layered hexagonal aluminium nitride(11-20), 16.5 Å film by revPBE (remark: doubtful: it includes the strain energy of another functional's geometry) -> surface energy γ 1.76 J m-2
CaBe2CS in P3m1, (11-20) surface, 6.9 Å film by GGA-PBE -> mean nearest-neighbor separation 1.916 Å, slab thickness d between the centres of the outermost atoms 5.731 Å, minimum interatomic distance 1.666 Å
CsCl-type LiPd, platinum atom occupying a palladium lattice site, 1 in 16 by r2SCAN meta-GGA -> N(E) within ~0.4 eV of EF 0.306 states/eV per atom
Ge2N2O in Cmc21, (010) surface, 8.7 Å film by DFT-LDA -> CBM depth below vacuum 5.08 eV
SnSiGe2 in C2/m, (100) surface, 20.5 Å film, hydrogen-capped by AM05 (remark: doubtful: it includes the strain energy of another functional's geometry) -> γ (relative to bulk and molecular H2) 0.277 J m-2
thortveitite-type indium digermanate(1 1 0), 16.0 Å film by optB86b-vdW (remark: doubtful: it includes the strain energy of another functional's geometry) -> surface energy γ 1.07 J m-2
CoCuAl, (100) film, about 7 Å thick by GGA-PBE (remark: doubtful) -> workfunction 4.32 eV
Cd2STe in P-4m2, As substituting for Te, 1 in 8 by LAK (remark: doubtful: it includes the strain energy of another functional's geometry) -> substitution energy E_sub 1.63 eV
epsilon-Ag3Sn(1 0 0), 7.3 Å film by GGA-PBE -> mean nearest-neighbor separation 2.979 Å, slab thickness d between the centres of the outermost atoms 5.129 Å, minimum interatomic distance 2.914 Å
monoclinic CsBSe3(0 0 1) in No. 14, 11.8 Å film by PBE0@PBE -> valence band maximum below the vacuum level 5.65 eV
tetragonal copper indium ditelluride (CuInTe2) in No. 115, 2D sheet, 1 layer by HSE06 hybrid DFT -> computed band gap 1.77 eV; vs observed: bulk CuInTe2 (chalcopyrite, I-42d): band gap = 0.96 eV (300 K)
trigonal MnCo2(0001) in No. 164, 6.0 Å film by MS2 (remark: doubtful) -> computed band gap 0.00 eV
SnBiSbTe4, 2D sheet by GGA-PBEsol -> valence band maximum below the vacuum level 4.99 eV
SrCeO3 in P3m1, (11-20) surface, 5.7 Å film by HSE06 hybrid DFT -> computed band gap 3.67 eV
SnSe2, sheet by GGA-PBE -> CBM depth below vacuum 5.26 eV
trigonal ZrPCl in No. 156, sulfur atom occupying a chlorine lattice site, under +2.4% of biaxial strain in the (0001) plane, 1 in 9 by r2SCAN meta-GGA (remark: doubtful: it includes the strain energy of another functional's geometry) -> substitution energy E_sub 1.62 eV
InGaAl2O6 in R3 by SevenNet-0 (machine-learned potential) -> mean atomic volume 10.1 A^3/atom
Ca2AuN in P21/m, neutral Ca vacancy (15-fold site), 32-atom cell by GGA-PBEsol -> avg. 1NN radial relaxation around the defect (+ outward, − inward) 0.301 Å, maximum atomic displacement in the host lattice 1.041 Å
GaSc2Al3N6 in Amm2, O substituting for N (site 4 of 6), 1 in 12 by GGA-PBEsol -> substitution energy E_sub -1.59 eV
triclinic Sb4S3Te3 in No. 1, neutral antisite sulfur on the antimony sublattice (next to 2 S and 4 Te), 40-atom cell, from the pure elements by PBE+D3(BJ) -> formation energy E_f 1.09 eV
Li2HCl in R-3m by HSE06@PBE -> computed direct band gap 5.124 eV
monoclinic Ge2SSe in No. 11, 2D sheet, 2 layers by r2SCAN+rVV10 -> valence band maximum below the vacuum level 4.91 eV; vs observed: Ge2SSe (alloy, Pnma): ionisation energy = 5.6 eV (XPS)
PtCrSb2, (10-10) film, about 7 Å thick, with P for the outermost Sb by GGA-PBEsol -> net spin moment 0.79 μB per atom
Sb3GaS4Te2 in Cm by r2SCAN+D3(BJ) -> mean atomic volume 26.1 A^3/atom
half-Heusler MgCuBi in F-43m, Sn substituting for Bi, 1 in 8 by GGA-PBEsol -> N(E) within ~0.4 eV of EF 0.179 states/eV per atom
IrWO5 in Pm by GGA-PBEsol -> mean atomic volume 13.1 A^3/atom
GaAl3B2As4P2 in Cm by PBE+D3(BJ)+SOC (remark: doubtful: it includes the strain energy of another functional's geometry) -> heat of formation -0.20 eV/atom
Ag4In2SnSb in Pmm2, neutral Sn vacancy, 32-atom cell by GGA-PBE -> N(E) within ~0.4 eV of EF 0.377 states/eV per atom
trigonal Pb3S2Se in No. 164 by DFT-LDA (remark: without LO-TO splitting) -> maximum zone-center phonon frequency (no LO-TO splitting) 233 cm^-1
Nb2CS2 in R-3m, sheet, 1 layer by optB88-vdW -> N(E) within ~0.2 eV of EF 0.294 states/eV per atom
α-molybdenum diboride by r2SCAN meta-GGA -> mean atomic volume 8.7 A^3/atom; vs observed: volume = 8.36 Å³/atom (diffraction)
wurtzite gallium(III) antimonide in No. 186 by r2SCAN meta-GGA -> heat of formation -0.22 eV/atom; vs observed: GaSb (ZnS type, F-43m): formation enthalpy = -41.7 kJ/mol (298 K)